DFT results

Mg2In (space group #59) by MACE-MPA-0 (machine-learned potential) → atomic volume 23.2 Å³/atom
Sr2NbSnO6 (space group #87) by SOGGA → atomic volume 13.6 Å³/atom
NaGaSiO4 (space group #82) by r2SCAN → atomic volume 13.5 Å³/atom
HfO2 (space group #205) by PET-MAD-S 1.6 (machine-learned potential) → atomic volume 11.4 Å³/atom; vs observed: HfO2 (P21/c): volume = 11.53 Å³/atom (diffraction)
PdCuBiO (space group #129) by r²SCAN+SOC → atomic volume 19.1 Å³/atom
FeTaF6 (space group #225) by PET-OMat-S (machine-learned potential) → atomic volume 16.9 Å³/atom
Ta2Co3Cu (space group #166) by SG4 → atomic volume 12.5 Å³/atom
Cd3Pt4Ag (space group I4/mmm) by r2SCAN → atomic volume 16.8 Å³/atom
Pd7Au (space group Fm-3m) by LDA → atomic volume 14.5 Å³/atom
Pb3CdTe4 (space group #47), +2% biaxial strain in the (001) plane by HISS+SOC → atomic volume 33.3 Å³/atom
Ag3In3TeSe5 (space group #8) by r2SCAN → atomic volume 23.4 Å³/atom
Sc3InS (space group Pm-3m) by r2SCAN → atomic volume 22.2 Å³/atom